Computed values

Compound & Symmetry & Case & experiment & Theory & Remark & Result \\
\hline
tetragonal BeNa$_2$GeS$_4$ & I$\bar{4}$, #82 & - & - & hybrid DFT (HSE06) & - & atomic volume 20.8 Å^3/atom \\
tetragonal Hf$_2$CrAg & P4/mmm, #123 & - & - & DFT (r2SCAN) & - & ρ 11.98 g/cm3; mean distance to the closest neighbouring atom 2.796 Å; length of lattice vector a 3.204 Å; unit cell dimension c 6.975 Å; mean bond length between the Hf site and its 13 nearest neighbours 2.982 Å \\
tetragonal RuCo$_2$PdNi$_4$ & P$\bar{4}$m2, #115 & - & - & DFT (PBEsol) & - & electronic DOS in a window of about ±0.2 eV centered on the Fermi energy 1.539 states/eV per atom; spin polarisation near the Fermi level -25.36 %; maximum site-projected spin moment 1.408 μB; E$_{MAE}$ (easy axis > 0) -0.058 meV atom⁻¹; MAE per unit volume (positive for easy-axis anisotropy) -0.827 MJ/m³; atomic orbital magnetic moment (most magnetic element) 0.067 μB \\
In4Bi & P-3m1 & - & - & BLYP & doubtful: it includes the strain energy of another functional's geometry & formation energy per atom 0.16 eV/atom \\
rhombohedral MgMnRu$_2$ & R$\bar{3}$m, #166 & - & - & v2-sregTM & - & magnetic moment per atom 0.00 Bohr magnetons per atom \\
triclinic CH$_2$N$_4$ & P1, #1 & - & - & HSE06+D3(BJ) & - & atomic volume 10.4 Å^3/atom \\
rhombohedral Mg$_2$LaBiO$_6$ & R3, #146 & R3 order with 62% unlike pairs & - & hybrid DFT (HSE06) & - & atomic volume 12.8 Å^3/atom \\
Ti5ZnGe2 & I4/mmm & - & - & SevenNet-0 (machine-learned potential) & - & elastic constant C$_{44}$ 45.59 GPa; ν$_H$ 0.437; v$_L$ (polycrystal) 4.989 km s⁻¹; shear sound speed (polycrystalline) 1.664 km s⁻¹; θ$_D$ from the mean sound velocity 224.5 K \\
orthorhombic Ce$_5$P$_4$S & Immm, #71 & - & - & hybrid DFT (HSE06) & - & electronic DOS in a window of about ±0.2 eV centered on the Fermi energy 0.188 states/eV per atom; spin polarisation near the Fermi level 8.87 %; maximum site-projected spin moment 0.991 μB \\
orthorhombic Mo$_4$Cu$_3$ & Fmmm, #69 & +3.6% uniaxial strain along [001], other dimensions held & - & hybrid DFT (HSE06) & - & theoretical electronic band gap 0.00 eV \\
cubic SrPbZrVO$_6$ & F$\bar{4}$3m, #216 & - & - & vdW-DF-C09 & - & magnetic moment per atom 0.10 Bohr magnetons per atom \\
triclinic ordered NaAlAs$_{0.75}$P$_{0.25}$ & P1, #1 & - & - & DFT (r2SCAN) & - & ρ 2.759 g/cm3; mean distance to the closest neighbouring atom 2.624 Å; length of lattice vector a 5.267 Å; length of lattice vector b 7.685 Å; unit cell dimension c 8.192 Å; mean bond length between the Al site and its 4 nearest neighbours 2.542 Å \\
monoclinic Ge$_2$TeSe$_6$ & C2/m, #12 & - & - & DFT-LDA & - & electronic DOS in a window of about ±0.2 eV centered on the Fermi energy 0.166 states/eV per atom \\
monoclinic Na$_2$YLaTe$_4$ & P2/m, #10 & - & - & vdW-DF-C09 & - & direction-averaged hole mass m$_h$ (harmonic mean) 0.401 m_e \\
stannite Cu$_2$HgGeS$_4$ & - & -1% biaxial strain in the (100) plane & unstrained Cu2HgGeS4 (I-42m): volume = 19.84 Å³/atom (diffraction) & PET-OMat-S (machine-learned potential) & - & atomic volume 20.3 Å^3/atom \\
gamma''-NbNi3 & I4/mmm & - & volume = 12.14 Å³/atom (diffraction) & DFT (PBEsol) & - & atomic volume 11.9 Å^3/atom \\